| crystal | space group | case | experiment | functional | calculated energy gap [eV] |
|---|---|---|---|---|---|
| SrSbAsO6 | P-31m | - | - | DFT-LDA | 2.76 |
| HfZrSn2S8 | P2/m | +2.25% [100]/[010] shear strain | - | rev-vdW-DF2 | 0.00 |
| BiN9 | R-3 | - | - | HSE06+D3 | 3.76 |
| Ta4CrW3N4 | I4mm | +1.5% (001) biaxial strain | - | HISS | 0.00 |
| SrGaSiH | P3m1 | +1.2% (10-10) biaxial strain | - | hybrid DFT (HSE06) | 0.93 |
| Al4PAsSb2 | Cm | under uniaxial strain of +3% in the [001] direction | - | RS-DDH | 1.33 |
| TiAu4Zn3 | I4_1/amd | - | - | SG4 | 0.00 |
| MoFeCoGe | F-43m | - | - | DFT (r2SCAN) | 0.00 |
| Pb2TaO4 | I4/mmm | on the lattice of Ba2TaO4 | - | hybrid DFT (HSE06) | 0.00 |
| MgBi2O6 | P4_2/mnm | +2% biaxial strain in (001), no Poisson relaxation | MgBi2O6 (P42/mnm): optical gap 1.8 eV (at an unstated temperature, on a degenerate n-type polycrystal) | hybrid DFT (HSE06) | 0.86 |
| Cs2PoI6 | Fm-3m | - | - | HSE12 | 2.57 |
| Ru3Co2Rh3 | Pmm2 | 7.5 GPa | - | PBEsol+DMFT | 0.00 |
| Sc2Si4O11 | P-1 | 6 GPa | - | evGW0@r2SCAN | 7.62 |
| Ag2TeBr6 | R-3 | R3 order with 67% unlike pairs | - | HSE06+D3(BJ) | 2.89 |
| URe2 | P6_3/mmc | under uniaxial strain of +1% in the [0001] direction | - | rMS-RPBEl | 0.00 |
| hexagonal-diamond Ge | - | - | - | hybrid DFT (HSE06) | 0.31 |
| Cu3AsSe4 | Pmn2_1 | keeping the Cu3AsS4 lattice | unstrained Cu3AsSe4 (I-42m): band gap 0.88 eV (298 K) | hybrid DFT (HSE06) | 0.00 |
| HfZr2In | P4/mmm | - | - | DFT-LDA | 0.00 |
| Mo2IrCo2Pt3 | Pmm2 | - | - | hybrid DFT (HSE06) | 0.00 |
| V2WO8 | P1 | - | - | WC | 0.32 |
| ScAgSe2 | P212121 | - | - | hybrid DFT (HSE06) | 1.73 |
| AuCuO | P21/m | +1% biaxial strain in the (100) plane, other dimensions held | - | SCAN+rVV10 | 0.40 |
| Ta5WCr4 | P4/mmm | - | - | HISS | 0.00 |
| Ir4AgCu | Amm2 | - | - | BLYP | 0.00 |